Simulation summary

trigonal Sn<sub>2</sub>PtS<sub>3</sub>Se<sub>3</sub> [No. 156], ε_[1-100] = -0.5%, uniaxial by r2SCAN+D3(BJ) -> V/N 22.9 Å³ per atom
tetragonal La<sub>2</sub>NiO<sub>4</sub> [No. 139], ε_[001] = +3%, uniaxial by PBEsol (remark: not the ground state; doubtful) -> V/N 13.0 Å³ per atom [experiment: unstrained La2NiO4 (I4/mmm): volume 13.52 Å³/atom (diffraction)]